1. cubic double perovskite Ba2FeMoO6: SOGGA density of states within about 0.2 eV of the Fermi level 0.194 states/eV per atom, spin polarisation near the Fermi level -100 %, largest spin moment on one atom 3.707 μB; vs measured: ordered moment 4.1 μB (for Fe, give or take 0.1, at 10 K, by neutron diffraction, on a powder)
2. ZrW4Se10 (P-3m1): LDA density of states within about 0.4 eV of the Fermi level 0.454 states/eV per atom
3. Pd4CoNi4 (I4/mmm): SevenNet-0 (machine-learned potential) bulk modulus 186 GPa
4. TaCu2Al5 (I4/mmm), under an applied pressure of 6 GPa: PET-OMAD-S (machine-learned potential) elastic constant C44 90.98 GPa, Poisson's ratio (Hill average) 0.312, longitudinal speed of sound in a polycrystal 5.873 km/s, transverse speed of sound in a polycrystal 3.069 km/s, elastic Debye temperature 427.7 K
5. Cd5Zn2Se2Te5 (R3m): HSE06 calculated band gap 1.07 eV
6. PbCdSe2 (P3m1), under an applied pressure of 4 GPa: SevenNet-l3i5 (machine-learned potential) volume 31.4 Å³/atom
7. In2O3 (Cmc21): HSEsol (remark: doubtful) hole mass (harmonic mean over directions) 2.622 m_e
8. NbCo3NiAg (Cm), 42% unlike-species pairs, Cm ordering: HSE06 density of states within about 0.4 eV of the Fermi level 0.373 states/eV per atom, spin polarisation near the Fermi level -7.96 %, largest spin moment on one atom 2.043 μB
9. SiHBr3 (P63), under an applied pressure of 8 GPa: r2SCANh calculated band gap 5.10 eV
10. Zr2Ag2ZnF14 (C2/m): B1WC calculated smallest direct gap 1.597 eV
11. ordered Ta0.5Nb0.5O2 (Pmn21), under an applied pressure of 10 GPa: LDA density of states within about 0.4 eV of the Fermi level 0.410 states/eV per atom
12. BaSrMg2In6 (C222), -1.5% biaxial strain in the (001) plane: r2SCAN longest distance from Ba to its first shell of neighbours 3.922 Å, strain normal to the (001) plane 1.008 %
13. Ga4BP5 (I-4m2): GFN1-xTB (tight binding) shear modulus (Hill average) 42.76 GPa, Young's modulus (Hill average) 109.1 GPa, elastic constant C11 143.1 GPa, elastic constant C12 37.24 GPa, elastic constant C13 59.14 GPa, elastic constant C33 131.9 GPa
14. CaNiO2 (P4/mmm), under an applied pressure of 12 GPa: r2SCAN (remark: doubtful: the average over energy may be far from the value at the Fermi level itself, and can even change the other way) density of states within about 0.2 eV of the Fermi level 0.436 states/eV per atom
15. V2C (P-3m1): PBEsol (remark: doubtful) mean Fermi velocity 1.992 10⁵ m/s
16. MgGeSbAs (P1): MACE-MPA-0 (machine-learned potential) bulk modulus 39 GPa